Computed values

Q: What does TM give for Ge3NiSr (space group I4mm)?
A: The average DOS within approximately ±0.2 eV of the Fermi level is 0.341 states/eV per atom.

Q: What does PET-OMat-S (machine-learned potential) give for a neutral zirconium vacancy defect (next to 5 Ge, 5 Ti and 5 Zr) in ordered Zr2.5Ti2.5Ge3 (space group Amm2) (32-atom cell, from the pure elements)?
A: The E_f is 3.2 eV.

Q: What does GGA-PBEsol give for a (100)-oriented surface of AsOY (space group Imm2) (7.8 Å film)?
A: The electron work function is 3.2 eV.

Q: What does r²SCAN give for CaY3 (space group P-6m2)?
A: The average DOS within approximately ±0.4 eV of the Fermi level is 1.608 states/eV per atom.

Task: estimate the GGA-PBEsol result for a neutral gold vacancy defect (next to 2 Au, 8 Pd and 2 Sc) in Au5Pd5Sc2 (space group C2/m) (36-atom cell).
Answer: average DOS within approximately ±0.4 eV of the Fermi level 0.340 states/eV per atom

Task: estimate the DFT-LDA result for a neutral nitrogen vacancy defect (site 2 of 8) in Ge3In2N8Zn3 (space group Pm) (32-atom cell, from the pure elements) (remark: doubtful: it includes the strain energy of another functional's geometry).
Answer: E_f 3.3 eV

Q: What does SG4 give for a nanosheet of AsBrCdHg (space group Pmma) (1 layer)?
A: The theoretical energy gap is 1.4 eV.

Task: estimate the Stillinger-Weber (force field) result for ZnSe (zinc selenide) (space group Cmc21).
Answer: mean atomic volume 23 Å³/atom
When ZnSe (F-43m) is measured, the volume is 22.76 Å³/atom (diffraction).

Q: What does GGA-PBEsol give for AuO8RbS2 (space group P-1) (remark: doubtful)?
A: The theoretical largest energy gap near the Fermi level is 2.612 eV.

Q: What does GGA-PBEsol give for BeZnCd2SeTe3 (space group Cm)?
A: The bulk modulus K is 49 GPa.

Q: What does r²SCAN give for a (0001)-oriented surface of Fr2I6Th (space group P-3m1) (13.7 Å film)?
A: The valence band maximum below the vacuum level is 6.2 eV.

Q: What does GGA-PBEsol give for the (110) surface of GaAsO4 (space group C2221) (15.0 Å film)?
A: The valence band maximum below the vacuum level is 8.6 eV.

Task: estimate the HSE result for AuGe4La2Pt (space group P-1).
Answer: theoretical energy gap 0.0 eV

Task: estimate the r2SCAN+D3(BJ) result for a neutral zinc vacancy defect (site 1 of 3) in ordered Mg0.125Cd0.5Zn0.375O (space group P3m1) (48-atom cell, from the pure elements) (remark: doubtful: it includes the strain energy of another functional's geometry).
Answer: E_f 6.0 eV

Q: What does r2SCAN+rVV10 give for a (010)-oriented surface of Al5Co2Rh2Ru (space group Cm) (6.2 Å film)?
A: The electron work function is 4.8 eV.

Task: estimate the HSE result for the (101) surface of Ba3Sr4 (space group I4/mmm) (4.7 Å film).
Answer: electron work function 2.5 eV